- ScPt, thin (110)-oriented layer, thickness ≈ 14 Å: DFT-PBEsol a-axis length 3.261 Å, b-axis length 4.612 Å, nearest-neighbor distance averaged over all atoms 2.755 Å, vertical distance between the top and bottom atoms 11.61 Å
- CaPd2Sn, (001) film, about 11 Å thick (on the ordered crystal's own axes): DFT-PBEsol a-axis length 4.568 Å, b-axis length 6.824 Å, nearest-neighbor distance averaged over all atoms 2.742 Å, vertical distance between the top and bottom atoms 8.531 Å
- triclinic TiMo3S6Te2 (#1): r2SCAN+D3(BJ) a-axis length 3.248 Å, b-axis length 5.713 Å, c 13.19 Å
- tetragonal Al5AsSb4 (#82): DFT-r2SCAN a-axis length 9.601 Å, c 6.076 Å
- tetragonal Pb3Sn2SeTe4 (#139): DFT-r2SCAN a-axis length 4.531 Å, c 32.00 Å, mass density 7.323 g/cc, nearest-neighbor distance averaged over all atoms 3.154 Å, minimum nearest-neighbour distance 3.047 Å
- wurtz-stannite AgCd2GaSe4: DFT-r2SCAN a-axis length 8.533 Å, b-axis length 7.263 Å, c 6.945 Å [measured: a = 8.405, b = 7.193, c = 6.843 Å (powder X-ray diffraction, on the paper's own axes)]
- InAl3AsSb3 (P1), Se substituting for As, 1 in 4: DFT-r2SCAN a-axis length 4.383 Å, b-axis length 7.509 Å, c 7.542 Å, average nearest-neighbor distance at the 4-coordinate dopant site 2.646 Å, relative change in volume per atom 0.905 %
- monoclinic Mg2Cd2SeTe3 (#6): DFT-r2SCAN a-axis length 7.388 Å, b-axis length 4.521 Å, c 7.817 Å, mass density 4.676 g/cc, nearest-neighbor distance averaged over all atoms 2.713 Å, ∠(a, c) of the conventional cell 90.16 degrees
- cubic barium aluminum niobate (#225), Sn_Nb defect, on 1 of 4 sublattice sites: DFT-r2SCAN a-axis length 7.996 Å, average nearest-neighbor distance at the 6-coordinate dopant site 2.084 Å, relative change in volume per atom 0.756 %
- monoclinic YSc4In3N8 (#10), Ca_Sc defect (site 2 of 2), on 1 of 12 sublattice sites: DFT-r2SCAN a-axis length 7.953 Å, b-axis length 3.280 Å, c 8.070 Å, average nearest-neighbor distance at the 6-coordinate dopant site 2.399 Å, relative change in volume per atom 1.050 %
- trigonal Pt3S2Se2Te2 (#156), P_S defect (site 2 of 2), on 1 of 8 sublattice sites: r2SCAN+D3(BJ) a-axis length 3.794 Å, c 15.09 Å, average nearest-neighbor distance at the 3-coordinate dopant site 2.452 Å, relative change in volume per atom -1.427 %
- Eu2H3Cl (P-3m1), I substituting for Cl, 1 in 4: DFT-PBEsol a-axis length 3.967 Å, c 6.794 Å, average nearest-neighbor distance at the 14-coordinate dopant site 3.255 Å
- HfTi3O8 (Immm), S substituting for O (site 2 of 3), 1 in 32: DFT-r2SCAN a-axis length 6.069 Å, b-axis length 6.527 Å, c 6.888 Å, average nearest-neighbor distance at the 3-coordinate dopant site 2.344 Å, relative change in volume per atom 3.934 %
- anti-Ruddlesden–Popper Ca4Bi2O: DFT-r2SCAN a-axis length 4.737 Å, c 16.50 Å [measured: a = 4.719 Å]
- tetragonal YRu4P2 (#136), Fe_Ru defect, on 1 of 16 sublattice sites: DFT-r2SCAN a-axis length 7.426 Å, c 3.762 Å, average nearest-neighbor distance at the 9-coordinate dopant site 2.568 Å, relative change in volume per atom -0.387 %
- Al3PAs2 (Imm2): DFT-r2SCAN a-axis length 3.965 Å, b-axis length 11.89 Å, c 5.607 Å
- rhombohedral HgZnSeTe (#160), Tl_Hg defect (next to 3 Se and 1 Te), on 1 of 8 sublattice sites: DFT-r2SCAN a-axis length 4.365 Å, c 42.77 Å, average nearest-neighbor distance at the 4-coordinate dopant site 2.850 Å, relative change in volume per atom 1.423 %
- C11b Cr2Al, Y_Cr defect, on 1 of 18 sublattice sites: DFT-r2SCAN a-axis length 2.992 Å, c 8.705 Å, average nearest-neighbor distance at the 4-coordinate dopant site 2.580 Å, relative change in volume per atom 5.189 %
- monoclinic Fe3Co (#12): DFT-PBEsol a-axis length 5.615 Å, b-axis length 11.19 Å, c 2.799 Å
- Pd2B (Pnnm), Ni substituting for Pd, 6.25% Ni: DFT-r2SCAN a-axis length 4.691 Å, b-axis length 5.107 Å, c 3.132 Å, average nearest-neighbor distance at the 3-coordinate dopant site 1.998 Å, relative change in volume per atom -1.436 %
- delafossite PdCoO2 (R-3m), Re substituting for Co, 1 in 7: DFT-r2SCAN a-axis length 2.863 Å, c 17.95 Å, average nearest-neighbor distance at the 6-coordinate dopant site 2.000 Å, relative change in volume per atom 3.816 %
- KTlTe2 (I4/mcm), In substituting for Tl, 1 in 8: DFT-r2SCAN a-axis length 8.735 Å, c 7.494 Å, average nearest-neighbor distance at the 4-coordinate dopant site 2.835 Å, relative change in volume per atom -0.189 %
- CdHg3STe3 (R3m), In substituting for Cd, 1 in 4: DFT-r2SCAN a-axis length 9.103 Å, c 11.10 Å, average nearest-neighbor distance at the 4-coordinate dopant site 2.758 Å, relative change in volume per atom 1.024 %
- hexagonal tungsten tetraboride (#194): DFT-r2SCAN a-axis length 2.950 Å, c 10.95 Å